First-principles data

r2SCAN run on Pt2InF8 [C2/m], +3% biaxial strain in the (010) plane, other dimensions held finished: mean distance to the closest neighbouring atom = 1.986 Å, minimum first-shell distance around Pt = 1.929 Å, first-shell Pt bond distance (max.) = 2.051 Å
HISS+SOC run on SnNaH [P2_1/m] finished: average electron effective mass = 0.11 mₑ
rVV10 run on Nb4Si3GeS4 [I-42m] finished: heat of formation = -0.7 eV atom⁻¹
PBEsol+DMFT run on MnInO3 [P6_3/mmc], at 3 GPa finished: largest long-lived d-shell local moment in the paramagnetic state = 3.859 μB, highest instantaneous on-site magnetic moment of the d electrons = 3.946 μB
MACE-MPA-0 (machine-learned potential) run on Sr4SbPBr2 [I-4m2], at 2 GPa finished: cell volume per atom = 33 Å³/atom
PBEsol run on Pd2CuAu [P4/mmm] finished: D(E) averaged from about 0.2 eV below to about 0.2 eV above E_F = 0.750 states/eV per atom, average Fermi velocity = 4.217 10⁵ m/s
r2SCAN run on V2MgBr6 [C2/m], on the lattice of MgV2Cl6 finished: magnetic moment per atom = 0.7 μB/atom
HSE06 run on Cu3AgRu2 [Amm2], at 3 GPa finished: D(E) averaged from about 0.2 eV below to about 0.2 eV above E_F = 0.650 states/eV per atom
rigid-ion Morse (force field) run on Sn4Sr3BaO12 [P4/mmm] finished: G_VRH = 92.32 GPa, E_VRH = 231.0 GPa, elastic modulus C11 = 281.7 GPa, elastic modulus C12 = 91.97 GPa, elastic modulus C13 = 90.90 GPa, elastic modulus C33 = 282.1 GPa
vdW-DF3-opt1 run on Al2Cl2IBr3 [P1] finished: cell volume per atom = 27 Å³/atom
rev-vdW-DF2 run on ScRbO2 [P6_3/mmc], at 6 GPa finished: cell volume per atom = 14 Å³/atom; vs experiment: ScRbO2 (P63/mmc) at ambient pressure: volume = 14.63 Å³/atom (diffraction)
PBEsol run on Fe2CrCSn [P4/mmm], +3% uniaxial strain along [001] finished: D(E) averaged from about 0.2 eV below to about 0.2 eV above E_F = 0.949 states/eV per atom, near-E_F spin polarization = -15.59 %, max. atomic spin moment m_s = 1.121 μB, strain energy = 12.32 meV per atom, uniaxial stress σ (positive in tension) = 11.28 GPa
mBEEF run on Al6P3AsSb2 [P3m1], +0.5% uniaxial strain along [0001] finished: strain energy = 0.266 meV per atom, uniaxial stress σ (positive in tension) = 0.739 GPa
HSE06 run on Zn2Mg3STe4 [Cm] finished: computed min. direct gap = 2.606 eV, m_h* (harmonic average over directions) = 0.396 mₑ
r2SCAN run on ZnLiRbS2 [C2/c], +1.5% biaxial strain in the (100) plane finished: first-shell Zn bond distance (max.) = 2.387 Å, ε_zz (z normal to the (100) plane) = -1.515 %
HSE06 run on CuGeSb [P2_13] (remark: without LO-TO splitting) finished: highest Γ-point phonon frequency = 205 cm-1
PBEsol run on antiperovskite Mg3NAs [Pm-3m] finished: heat of formation = -0.8 eV atom⁻¹
HSE06 run on Cd2MgPClI2 [Pm] finished: computed energy gap = 2.4 eV
PET-OMAD-S (machine-learned potential) run on TiGeO4 [Cmmm] finished: κ_l,avg (300 K) = 19.44 W/(m·K), directionally averaged lattice thermal conductivity at 300 K without isotope scattering = 19.76 W/(m·K)
HISS run on PdNi2Se4 [Cmmm] finished: computed energy gap = 0.0 eV
r2SCAN run on Ga2NAs [P3m1], -1% biaxial strain in the (0001) plane finished: cell volume per atom = 16 Å³/atom
LDA run on SnCo2La2Si [P4mm] finished: magnetic moment per atom = 0.2 μB/atom
HSE06 run on Ga3Al2Bi4Sb [P1] finished: D(E) averaged from about 0.4 eV below to about 0.4 eV above E_F = 0.034 states/eV per atom, ΔH_mix relative to Ga3Al2Sb5 (C2) and Ga3Al2Bi5 (C2) = 4.150 meV per atom
r²SCAN+rVV10 run on BiLu2AsO8 [C2], +2.4% biaxial strain in the (001) plane, other dimensions held finished: strain energy = 14.33 meV per atom, average in-plane stress (tensile positive) = 7.516 GPa